Calculated properties

At the vdW-DF-cx level, SrPbZn2O2S2 (P3m1) shows an electron effective mass m* of 0.28 mₑ. According to r2SCAN, AlTe (Fm-3m) has an average DOS within approximately ±0.2 eV of the Fermi level of 0.426 states/eV per atom and a ⟨vF⟩ of 10.12 10⁵ m/s. According to rMS-RPBEl, Ag2HgSiS3Te (Cm, monoclinic) (-1% (010) biaxial strain) has a calculated smallest direct gap of 0.720 eV. At the HSE03+SOC level, C16H8F4I2N2O2 (P-1) shows a calculated smallest direct gap of 2.578 eV and a hole effective mass mh* harmonically averaged over directions of 1.572 mₑ. At the PBEsol level, MgCrMn2B4 (Pmmm, orthorhombic) shows a formation energy per atom of -0.41 eV/atom. At the HSE06 level, UAsTe (P4/nmm, tetragonal) (+4.5% biaxial strain parallel to (001), zero out-of-plane strain) shows a magnetization M of 0.84 Bohr magnetons per atom. Experimentally, unstrained UAsTe (I4/mmm) has a saturation moment per atom of 0.43 μB (magnetization). According to PBEsol, Sr3Cd2Sn2 (Immm, orthorhombic) has an average DOS within approximately ±0.2 eV of the Fermi level of 0.534 states/eV per atom. According to PET-OMAD-S (machine-learned potential), MgZnPt6 (Fm-3m, cubic) (-1.6% (111) biaxial strain) has a V/N of 14.5 Å3/atom. At the r2SCAN level, HfSnO4 (Pmn21, orthorhombic) shows an a-axis lattice constant of 3.204 angstrom, a unit cell dimension b of 9.588 angstrom, a unit-cell parameter c of 4.797 angstrom, a ρ of 8.139 g/cm^3, an average nearest-neighbor distance ⟨dNN⟩ of 2.067 angstrom and a distance from oxygen to the closest atom in its first coordination shell of 2.060 angstrom. At the HSE06 level, Na2LiCu3Si6 (R32, rhombohedral) shows a calculated E_gap of 0.00 eV. According to LDA, KBaMo6Te6 (P-6, hexagonal) has an average DOS within approximately ±0.4 eV of the Fermi level of 0.385 states/eV per atom. At the SevenNet-0 (machine-learned potential) level, CaLi4As2 (R-3m, rhombohedral) shows a wavenumber of the lowest-lying optical phonon at the Brillouin zone centre (negative if imaginary) of 85.78 cm^-1.